- alpha-MnS, -1.2% biaxial strain in the (001) plane: GGA-PBE (remark: not the ground state) net spin moment 2.22 Bohr magnetons per atom
- spinel ZnCr₂Se₄, -2.4% uniaxial strain along [111]: HSEsol net spin moment 0.86 Bohr magnetons per atom; vs measured: unstrained ZnCr2Se4 (spinel, Fd-3m): saturation moment per atom = 0.8571 μB (2 K, magnetisation)
- CrCdTe2 [R3m], on the lattice of CrMnTe2: BLYP net spin moment 1.00 Bohr magnetons per atom
- Cs₂NiAuF₆ [#225]: BLYP net spin moment 0.10 Bohr magnetons per atom
- MnPtSe₂ [#164]: SCAN net spin moment 0.00 Bohr magnetons per atom
- MnIr2NiAl4 [Cmmm], on the lattice of MnCo2NiAl4: GGA-PBE net spin moment 0.11 Bohr magnetons per atom
- HfMnO₂S₂ [#65], at 16 GPa: GGA-PBEsol net spin moment 0.49 Bohr magnetons per atom
- V₂Mo₄TlO₁₇ [#164]: PBE+U net spin moment 0.04 Bohr magnetons per atom
- La3Ni5SiO14 [P3]: PBE+U net spin moment 0.30 Bohr magnetons per atom
- Hf₂CrN₃ [#164]: rSCAN net spin moment 0.37 Bohr magnetons per atom
- MnCrFeO₄ [#74]: r²SCAN net spin moment 0.43 Bohr magnetons per atom; vs measured: MnCrFeO4 (spinel, Fd-3m): saturation moment per atom = 0.0357 μB (4 K)
- Mn₃Co₃Pt₂ [#99]: rVV10 (remark: not the ground state) net spin moment 1.99 Bohr magnetons per atom
- Na₂NiP₂O₇ [#15]: PBE+U net spin moment 0.17 Bohr magnetons per atom
- BaFe₂O₄ [#182]: LAK net spin moment 0.00 Bohr magnetons per atom
- Fe₅Pd₂PtNi₂ [#99], on the lattice of Fe5Co2PtNi2: r²SCAN net spin moment 1.80 Bohr magnetons per atom
- Mn₂CoNi [#47]: r²SCAN net spin moment 0.32 Bohr magnetons per atom
- SrTi₂HfO₆ [#155], at 6 GPa: BLYP net spin moment 0.13 Bohr magnetons per atom
- Pb2FeTaO6 [P4/mmm]: GGA-PBE (remark: not the ground state) net spin moment 0.38 Bohr magnetons per atom
- Fe2Co3Pt [Cmmm], -3% uniaxial strain along [001]: GGA-PBEsol net spin moment 1.84 Bohr magnetons per atom
- MoCl3, sheet: rSCAN (remark: not the ground state) net spin moment 0.25 Bohr magnetons per atom
- PdNiAg₂ [#47], spins alternating (010) planes: GGA-PBEsol net spin moment 0.00 Bohr magnetons per atom
- Mn3GeO4 [Cm]: GGA-PBE net spin moment 1.71 Bohr magnetons per atom
- BiFeO₃ [#99]: GGA-PBE net spin moment 0.00 Bohr magnetons per atom; vs measured: BiFeO3 (perovskite): saturation moment per atom = 0.01 μB (in a saturating field, 5 K, weak ferromagnetism of canted antiferromagnet, epitaxial film, SQUID magnetometry)
- Ba₂TiRuO₆ [#123]: GGA-PBE (remark: doubtful) net spin moment 0.07 Bohr magnetons per atom